Calculated properties

When Co$_{21}$Cd$_2$B$_6$ (Fm$\bar{3}$m, cubic) is calculated with DFT (PBE), the largest spin moment on one atom is 1.750 μB. We ran DFT (PBE) on Pd$_5$Ni$_2$Cu$_3$B$_2$ (F$\bar{4}$3m, cubic) and found that its largest spin moment on one atom is 0.230 μB. When K$_2$ReBr$_6$ (Fm$\bar{3}$m, cubic) (cell parameters taken from K$_2$ReCl$_6$) is calculated with HSE06@PBE, the largest spin moment on one atom is 2.172 μB. We ran r2SCAN meta-GGA on MnZn$_2$Bi$_2$O$_8$ (P2$_1$/c, monoclinic) and found that its largest spin moment on one atom is 2.850 μB. When Ca$_3$MnO$_4$ (C2/m, monoclinic) ((010) biaxial strain, ε = +1%) is calculated with LDA+U, the largest spin moment on one atom is 4.580 μB, the energy relative to the unstrained cell is 2.132 meV/atom and the mean in-plane stress, positive in tension is 2.703 GPa. When FeCo$_4$O$_5$ (P$\bar{1}$, triclinic) is calculated with PBE+U, the largest spin moment on one atom is 3.690 μB. When KCrH$_3$ (Pm$\bar{3}$m, cubic) is calculated with r2SCAN meta-GGA, the largest spin moment on one atom is 3.820 μB. We ran DFT (PBE) on rhombohedral CrBr$_3$ and found that its largest spin moment on one atom is 2.761 μB. As measured, CrBr3 (R-3) has an ordered moment of 2.74 μB (for Cr, extrapolated to 0 K, by neutron diffraction, on a powder). We ran DFT (PBE) on LaYCo$_8$B$_2$ (P6/mmm, hexagonal) and found that its largest spin moment on one atom is 1.600 μB. We ran r2SCAN meta-GGA on Fe$_2$Se$_3$O$_9$ (P6$_3$/m, hexagonal) ([0001] axis strained uniaxially by +1.5%) (remark: not the ground state) and found that its largest spin moment on one atom is 4.118 μB, its energy relative to the unstrained cell is 0.918 meV/atom and its uniaxial stress, positive in tension is 1.669 GPa. When Mn2TiMoO7 (Cm) (on the lattice of Mn2GeMoO7) is calculated with PBEsol+U, the largest spin moment on one atom is 4.520 μB. We ran DFT (PBE) on Sb2RuFeO6 (C2/m) (at 20 GPa) (remark: doubtful) and found that its largest spin moment on one atom is 1.835 μB. When LaBi$_2$FeO$_6$ (R3, rhombohedral) is calculated with DFT (PBEsol), the largest spin moment on one atom is 3.893 μB. We ran r2SCAN0 on V$_{2}$YDyO$_{8}$ (#82) (cell parameters taken from YInV$_{2}$O$_{8}$) and found that its largest spin moment on one atom is 4.888 μB. When spinel CdCr$_2$Se$_4$ (Fd$\bar{3}$m, cubic) is calculated with DFT (PBEsol), the largest spin moment on one atom is 3.064 μB. When Ni2GaSn3 (Fd-3m) is calculated with DFT (PBE), the largest spin moment on one atom is 0.000 μB.